Computed values

compound  symmetry  case  functional  remark  result  lab value
O6 Ru1 Sr2 Zr1  I4/m, #87  -  vdW-DF  -  atomic volume 13.7 A^3/atom  -
As2 Cl2 Nb1 Sc1  P-6m2, #187  -  optB88-vdW  -  atomic volume 21.3 A^3/atom  -
MgO  Fm-3m  at 10 GPa  r²SCAN  -  static εr 8.4  MgO (periclase, Fm-3m) at ambient pressure: static permittivity = 9.65 (at 1 MHz)
MnTe  Fm-3m  spins alternating (001) planes  GGA-PBEsol  -  magnetic moment per atom 0.00 Bohr magnetons per atom  -
InP  P63/mmc  -  GGA-PBE  -  atomic volume 21.6 A^3/atom  InP (F-43m): volume = 25.03 Å³/atom (diffraction)
Ge1 Pb4 Sn3  Cm, #8  -  PET-OMat-S (machine-learned potential)  -  atomic volume 38.3 A^3/atom  -
Ba1 I1 P1  Cc, #9  +0.8% biaxial strain parallel to (010)  PW91  doubtful: the gap is so narrow that the bands may be crossed or inverted  theoretical lowest direct band-gap energy E_dir 0.173 eV  -
Ge1 Mg2 O6 Si1  Cc, #9  +2.4% (010) biaxial strain, out-of-plane dimension fixed  SevenNet-0 (machine-learned potential)  -  ΔE vs. the undeformed cell 9.362 meV/atom; avg. in-plane stress (+ = tension) 5.423 GPa  -